First-principles data

| Formula | Symmetry | System | Method | Remark | Result | observed |
|---|---|---|---|---|---|---|
| MgZn3Se4 | No. 156 | - | DFT (r2SCAN) | - | formation energy -0.99 eV per atom | - |
| Y2PdRh | P4/mmm | - | BEEF-vdW | doubtful | Drude plasma energy (in the basal plane) 5.135 eV | - |
| NiBiIn4 | No. 123 | - | hybrid DFT (HSE06) | - | volume 25.4 Å³ per atom | - |
| Y2ZrN3 | No. 164 | - | BLYP | - | formation energy -1.77 eV per atom | - |
| HgZn4Te5 | R3m | -1.5% uniaxial strain along [1-100] | DFT (r2SCAN) | without LO-TO splitting | highest zone-center phonon frequency 196 cm⁻¹ | - |
| GaAl4P5 | No. 82 | -0.8% biaxial strain in the (001) plane | BEEF-vdW | - | energy relative to the unstrained cell 1.144 meV/atom; mean in-plane stress, positive in tension -1.078 GPa | - |
| SiSSe | No. 24 | - | DFT-PBEsol | - | formation energy -0.53 eV per atom | - |
| YCuS2 | No. 156 | - | DFT (LDA) | - | elastic constant C13 58.57 GPa; elastic constant C33 171.4 GPa; elastic constant C44 29.07 GPa; Poisson's ratio (Hill average) 0.310; longitudinal speed of sound in a polycrystal 5.584 km/s; transverse speed of sound in a polycrystal 2.928 km/s | - |
| Sr2ZnAl3 | Cm | - | PET-OMat-S (machine-learned potential) | without LO-TO splitting | highest zone-center phonon frequency 284 cm⁻¹ | - |
| Mg2Cd4ZnSe7 | No. 160 | - | DFT-PBEsol | - | lowest optical phonon at the zone centre (negative if imaginary) 20.06 cm⁻¹; mean lattice thermal conductivity at 300 K 4.634 W/(m K); lattice thermal conductivity across the c axis at 300 K 5.009 W/(m K); lattice thermal conductivity along the c axis at 300 K 3.884 W/(m K); mean lattice thermal conductivity at 300 K with a single isotope of each element 4.748 W/(m K) | - |
| In3GaAs2P2 | Pmm2 | - | rev-vdW-DF2 | - | energy of mixing from In3GaP4 and In3GaAs4 in the Pmm2 structure 6.266 meV/atom | - |
| AsGa3N4 | No. 160 | on the lattice of InGa3N4 | DFT (LDA) | - | computed band gap 0.00 eV | - |
| rock-salt SrSe | Fm-3m | - | DFT-PBEsol | - | volume 29.9 Å³ per atom | volume 30.23 Å³/atom (diffraction) |
| HfV2C2N | P3m1 | - | DFT-PBEsol | - | density of states within about 0.2 eV of the Fermi level 0.392 states/eV per atom; shear modulus (Hill average) 190.2 GPa; Young's modulus (Hill average) 467.5 GPa; elastic constant C11 534.2 GPa; elastic constant C12 162.1 GPa; elastic constant C13 170.0 GPa | - |
| CdZn2HgSeTe3 | No. 8 | +2% biaxial strain in the (001) plane | Stillinger-Weber (force field) | - | volume 30.0 Å³ per atom | - |
| PtNi3O6 | No. 146 | +3% biaxial strain in the (0001) plane | DFT-PBEsol | - | volume 9.8 Å³ per atom | - |
| Rb2LiGaF6 | Fm-3m | - | HSE12 | - | computed smallest direct gap 9.530 eV | - |
| ZnCrF6 | No. 148 | +2.4% uniaxial strain along [0001] | DFT-PBEsol | - | lowest optical phonon at the zone centre (negative if imaginary) 111.5 cm⁻¹ | - |
| HfNiP | P-6m2 | +1.2% biaxial strain in the (0001) plane | DFT-PBEsol | - | volume 14.3 Å³ per atom | - |
| GaAlNAs | No. 17 | - | DFT (r2SCAN) | - | formation energy -0.47 eV per atom | - |
| TiHfCAs | No. 186 | - | hybrid DFT (HSE06) | - | computed band gap 0.00 eV | - |
| TlAsS2 | R3m | - | DFT (LDA) | without LO-TO splitting | highest zone-center phonon frequency 271 cm⁻¹ | - |
| Nb2W2CN3 | No. 6 | - | SevenNet-l3i5 (machine-learned potential) | - | bulk modulus 324 GPa | - |
| K2HOCl | No. 11 | - | DFT (r2SCAN) | - | shortest distance from Cl to its first shell of neighbours 2.913 Å; longest distance from Cl to its first shell of neighbours 3.648 Å | - |